TaSSe, 2D slab, uniaxial strain of +3% parallel to the shortest primitive vector
functional: PBEsol
remark: doubtful
work function: 5.78 eV

Pd₄Ag₅ in C2/m, no. 12
functional: r2SCAN
lattice constant a: 8.919 Å
b-axis length: 4.038 Å
length of lattice vector c: 8.488 Å
density: 11.00 g/cm³
average nearest-neighbor distance: 2.816 Å
lattice parameter β (conventional cell): 107.7 degrees

rhombohedral BiFeO3 in R3c
functional: HSE06
calculated direct gap Eg,dir: 3.207 eV
largest local spin magnetic moment μ_spin: 4.110 μB
experimental value: ordered moment = 4.11 μB (rhombohedrally distorted perovskite, single crystal, for Fe)

Ga2InPAs2 in P3m1, +3% biaxial strain in the (0001) plane
functional: HSE06
perpendicular strain ε⊥ along the (0001) normal: -1.211 %

PbSi7C2 in Cm
functional: LAK
DOS within ~0.2 eV of EF: 0.022 states/eV per atom

Sc₃TiO in Pm3̄m, no. 221
functional: r2SCAN
remark: not the ground state
V/N: 17.9 Å³ per atom

ordered Mo₀.₂₅W₀.₇₅Te₂ in Imm2, no. 44, -2% biaxial strain parallel to (010)
functional: r²SCAN+rVV10
maximum distance from W to its first-shell neighbors: 2.715 Å
perpendicular strain ε⊥ along the (010) normal: 1.062 %

ordered Si₀.₅Sn₀.₅ in P3m1, no. 156
functional: evGW0@PBEsol
calculated direct gap Eg,dir: 0.746 eV

BaCu₂O₃ in Cmmm, no. 65, +0.5% biaxial strain parallel to (001)
functional: r2SCAN
V/N: 15.0 Å³ per atom

Pd₂CoNiSb₈ in P1̄, no. 2, +1.5% biaxial strain parallel to (001)
functional: r2SCAN
DOS within ~0.4 eV of EF: 0.435 states/eV per atom
strain energy: 5.698 meV per atom
average in-plane stress (σxx + σyy)/2 (tensile > 0): 2.482 GPa

LaF₃ in P6₃/mmc, no. 194
functional: SevenNet-0 (machine-learned potential)
V/N: 14.0 Å³ per atom
experimental value: volume = 13.70 Å³/atom (diffraction)

Ga6NP5 in P3m1, +1% biaxial strain in the (0001) plane
functional: GFN1-xTB (tight binding)
strain energy: 1.993 meV per atom
average in-plane stress (σxx + σyy)/2 (tensile > 0): 1.497 GPa

Fe₃NiSi₄ in R3, no. 146, 7.5 GPa
functional: PBEsol
V/N: 10.5 Å³ per atom

CO₂ in Pbcn, no. 60, 1.5 GPa
functional: r²SCAN0
calculated energy band gap: 9.55 eV

SrS₃ in Aea2, no. 41, -1.2% biaxial strain parallel to (001)
functional: PBEsol
remark: doubtful: two programs disagree under PBEsol
CBM effective mass: 0.66 m₀

La₂YCu₃O₆ in C2/m, no. 12, +3% biaxial strain parallel to (001)
functional: PBEsol
V/N: 17.1 Å³ per atom

MnRhAsO in Pmmn, no. 59, ↑↓↑↓ spin order
functional: r2SCAN
DOS within ~0.4 eV of EF: 0.228 states/eV per atom
largest local spin magnetic moment μ_spin: 4.201 μB
ΔE vs. the calculation with initially parallel spins: -60.29 meV per Mn atom

Ca4RhAg3 in R-3m
functional: vdW-DF-C09
formation energy: -0.34 eV per atom

CoNi₂Ga₃ in P4/mmm, no. 123
functional: PBEsol
formation energy: -0.39 eV per atom

BaCo₂Si in P6₃/mmc, no. 194, -1.2% biaxial strain parallel to (0001)
functional: HSE12
calculated energy band gap: 0.00 eV

W₆PtNi in P4/mmm, no. 123
functional: MACE-MPA-0 (machine-learned potential)
Hill-averaged shear modulus GH: 77.79 GPa
Hill-averaged Young's modulus: 214.4 GPa
elastic stiffness constant C11: 364.4 GPa
elastic stiffness constant C12: 251.3 GPa
elastic stiffness constant C13: 257.5 GPa
elastic stiffness constant C33: 369.5 GPa

Y₃CoAg₂ in P4/mmm, no. 123
functional: AM05
net magnetic moment μ: 0.10 μB/atom

scheelite-type NaO₄I in I4₁/a, no. 88, +0.5% biaxial strain parallel to (001)
functional: PBEsol
perpendicular strain ε⊥ along the (001) normal: -0.368 %

SrPdCl₆ in R3̄, no. 148
functional: DD-PBE0
calculated energy band gap: 3.11 eV